PBEsol predicts that ordered Hf0.5Ti0.5O2 [I4_1/a] has a formation energy of -3.6 eV per atom. When HfTiO4 (orthorhombic alpha-PbO2 type, disordered, Pbcn) is measured, the formation enthalpy is -2034 kJ/mol, or -3.513 eV/atom (powder, 298 K, oxide-melt solution calorimetry with tabulated oxide enthalpies). PBE predicts that a (001)-oriented AlAg surface [I4_1/amd] (8.4 Å thick film) has a work function of 4.5 eV. PBE predicts that a (11-20)-oriented AlGa2P3 surface [P3m1] (7.8 Å thick film) has a mean distance to the nearest neighbour of 2.354 Å, a distance between the film's outermost nuclei of 6.272 Å and a shortest distance between two atoms of 2.340 Å. PBEsol gives ordered Zr0.5Ti0.5Si2 [Amm2] a lattice constant a of 3.607 Å, a lattice constant b of 3.593 Å, a lattice constant c of 14.00 Å, a density of 4.601 g/cm³, a mean distance to the nearest neighbour of 2.527 Å and a shortest distance between two atoms of 2.401 Å. PBE+D3(BJ) gives a two-dimensional crystal of Be2PI [R3m] (2L) (remark: doubtful) an ionization potential of 5.2 eV. WC gives the (010) surface of SrCaNi4As4 [C2/m] (4.1 Å film) a density of states within about 0.2 eV of the Fermi level of 0.560 states/eV per atom. r2SCAN+rVV10 gives a (001)-cut slab of PbS (lead sulfide) (~12 Å thick, outermost Pb replaced by Sn) an ionization potential of 4.7 eV. PBEsol predicts that a neutral Se-on-S antisite in Zn2SSe [R3m] (28-atom cell, from the pure elements) has a formation energy of 0.3 eV. HSE06@PBE predicts that a neutral vacant oxygen site (VO) (site 2 of 4) in W2ZnCdO8 [P2] (24-atom host supercell) has a computed widest gap near the Fermi level of 2.394 eV and a computed gap between filled and empty levels of 2.394 eV. PBE+D3(BJ) gives Bi4S4I3Cl [Pm] a computed band gap of 1.5 eV. r²SCAN predicts that a (11-20)-oriented surface of AlH3 (aluminum hydride) [R-3c] (11.0 Å thick film) has an electron affinity of 4.3 eV. PBEsol predicts that AlBN2 [Cm] has a mean electron effective mass of 0.77 electron masses. PET-MAD-S 1.6+D3(BJ) (machine-learned potential) gives ordered ZrBr2.5Cl1.5 [P1] a formation energy of -1.9 eV per atom. PBE predicts that a niobium-for-vanadium substitution (Nb_V) in VTi2ZrC4 [Pmmm] (site fraction 1/4) has a density of states within about 0.4 eV of the Fermi level of 0.313 states/eV per atom. r²SCAN predicts that a neutral zirconium antisite on the titanium site (ZrTi) in Ti2ZrBa3O9 [Amm2] (30-atom cell, μ_i = μ_i(pure element)) has a formation energy of -0.9 eV. vdW-DF2 gives a (0001)-oriented Ni2Fe3 surface [R-3m] (8.1 Å thick film) a net magnetic moment of 1.9 μB per atom. PW91 gives a (001)-cut slab of Al2Cu3 (t_film ≈ 10 Å, surface ∥ parent {103}_tet, Sn replacing the outermost Al) (remark: doubtful) a density of states within about 0.2 eV of the Fermi level of 0.304 states/eV per atom. PET-OMat-S (machine-learned potential) gives SrNi2Ge2 [I4/mmm] a formation energy of -0.5 eV per atom. PBE predicts that a carbon-for-nitrogen substitution (CN) (next to 1 Nb and 5 Ta) in NbTa2N3 [Cm] (5.56% C-doped) (remark: doubtful) has a density of states within about 0.4 eV of the Fermi level of 0.158 states/eV per atom. PBEsol gives the (10-10) surface of AlCu [R-3m] (4.8 Å film) a mean distance to the nearest neighbour of 2.461 Å, a distance between the film's outermost nuclei of 3.987 Å and a shortest distance between two atoms of 2.446 Å. PET-OMat-S (machine-learned potential) predicts that GaAl2In3N6 [Cm] has a formation energy of -0.5 eV per atom. r²SCAN predicts that a neutral Al vacancy (site 2 of 2) in C14 ZrAl2 [P63/mmc] (36-atom cell, Al-rich) (remark: doubtful: the reference from which the result counts may be unsound) has a formation energy of 2.3 eV. PBE predicts that GaTaO4 [Cmc21] has a volume of 13 Å³ per atom. HSE06@PBE predicts that Sr8H8Br7Cl [P4mm] (two solute atoms far from each other) has a computed widest gap near the Fermi level of 4.847 eV and a computed gap between filled and empty levels of 4.847 eV.